{"formula": "TiSSe", "sg": "#156", "xc": "DFT-LDA", "N(E) within ~0.2 eV of EF [states/eV per atom]": 0.269, "⟨vF⟩ [10⁵ m/s]": 3.707}
{"formula": "AuBi2", "sg": "Fm-3m", "case": "(111) surface, 4.1 Å film", "xc": "r2SCAN+D4", "N(E) within ~0.2 eV of EF [states/eV per atom]": 0.565}
{"formula": "Hf3C2N", "sg": "I4/mmm", "case": "(001) surface, 13.7 Å film", "xc": "r2SCAN meta-GGA", "N(E) within ~0.2 eV of EF [states/eV per atom]": 0.157}
{"formula": "NiSi2", "sg": "Fm-3m", "case": "(111) surface, 9.3 Å film", "xc": "DFT-LDA", "N(E) within ~0.2 eV of EF [states/eV per atom]": 0.342}
{"formula": "indium monotelluride", "case": "film, in (110) orientation,, around 13 angstroms thick, outermost indium swapped out for lead", "xc": "revPBE", "N(E) within ~0.2 eV of EF [states/eV per atom]": 0.333}
{"formula": "YIn3 intermetallic", "case": "film, in (111) orientation,, around 10 angstroms thick, outermost indium swapped out for aluminum", "xc": "DFT (PBEsol)", "remark": "doubtful", "N(E) within ~0.2 eV of EF [states/eV per atom]": 0.619}
{"formula": "hexagonal yttrium disilicide", "case": "(11-20) face, t_film = 4.1 Å", "xc": "DFT (PBE)", "N(E) within ~0.2 eV of EF [states/eV per atom]": 0.833}
{"formula": "niobium carbide", "sg": "#194", "case": "(11-20) face, t_film = 7.8 Å", "xc": "DFT (PBE)", "N(E) within ~0.2 eV of EF [states/eV per atom]": 0.412}
{"formula": "hcp cobalt", "sg": "#194", "measured": "ordered moment 1.71 μB (powder, for Co)", "xc": "WC", "N(E) within ~0.2 eV of EF [states/eV per atom]": 0.893, "⟨vF⟩ [10⁵ m/s]": 3.358, "spin polarisation in the vicinity of the Fermi level [%]": -63.84, "largest atomic spin magnetic moment [Bohr magnetons]": 1.653}
{"formula": "Ta2NbC3 (tantalum niobium carbide)", "sg": "#139", "case": "(110) face, t_film = 8.9 Å", "xc": "DFT (PBE)", "N(E) within ~0.2 eV of EF [states/eV per atom]": 0.355}
{"formula": "PdAu", "case": "(11-20) film, about 8 Å thick", "xc": "DFT-LDA", "N(E) within ~0.2 eV of EF [states/eV per atom]": 0.943}
{"formula": "ScZrCu2", "sg": "P4/mmm", "case": "(110) surface, 4.5 Å film", "xc": "DFT (PBEsol)", "N(E) within ~0.2 eV of EF [states/eV per atom]": 1.365}